Formula	Symmetry	System	experiment	Theory	Remark	Magnetization M [μB per atom]
VOBr	-	sheet, +1.5% biaxial strain in its plane	-	HSE	-	0.67
NdB₆	Pm-3m, no. 221	-	-	LDA	-	0.49
CdCr2SiO6	P-3m1	-	-	LDA	-	0.45
CdNi₃O₄	Pm-3m, no. 221	-0.5% uniaxial strain parallel to [111]	-	GGA-PBE	doubtful	0.74
InCr₃O₄Cl₄	-	two-dimensional crystal, under an in-plane biaxial strain of +0.75%	-	GGA-PBEsol	-	0.75
Ba₂CoReO₆	I4/mmm, no. 139	in the unit cell of Sr₂CoReO₆	-	GGA-PBE	-	0.20
K2CoNiO3	C2/c	-	-	PBE+U	-	0.00
Sn2VS4Se2	-	sheet	-	HSE	-	0.11
Fe4Se3F5	Cmcm	-	-	PBE+U	not the ground state	1.26
PtNi3	Cmmm	+4.5% shear strain between [010] and [100]	unstrained Ni0.75Pt0.25 (alloy): saturation moment per atom 0.44 μB	GGA-PBEsol	-	0.53
Ni15Cu4Ga	P4/mmm	-	-	GGA-PBE	-	0.34
Sr₂NbVO₇	Cmc2₁, no. 36	-	-	r²SCAN	-	0.00
ZnFeO₂	P4/mmm, no. 123	-	-	GGA-PBEsol	-	1.01
VSnS4	C2/m	-	-	LDA (VWN)	-	0.09
ordered MnNi₂In₀.₅Ga₀.₅	R-3m, no. 166	-2.4% uniaxial strain parallel to [1-100]	unstrained MnNi2In0.5Ga0.5 (alloy, Fm-3m): saturation moment per atom 1.034 μB (6 K, SQUID magnetometry)	r²SCAN	-	1.15
RuIr	Pm-3m, no. 221	-	-	GGA-PBE	-	0.58